DFT results

rhombohedral perovskite LaCrO₃, -1.5% (10-10) biaxial strain by PBEsol => c-axis lattice parameter 12.92 Å, ρ_calc 7.099 g/cm3, average nearest-neighbor distance ⟨dNN⟩ 2.032 Å, minimum first-shell coordination distance d_min of La 2.415 Å, distance from lanthanum to the furthest atom in its first coordination sphere 2.739 Å, strain perpendicular to the (10-10) plane 1.345 %; vs measured: unstrained LaCrO3 (R-3c): a = 5.53, c = 13.354 Å (diffraction); unstrained LaCrO3 (perovskite, Pnma): density 6.74 g/cm³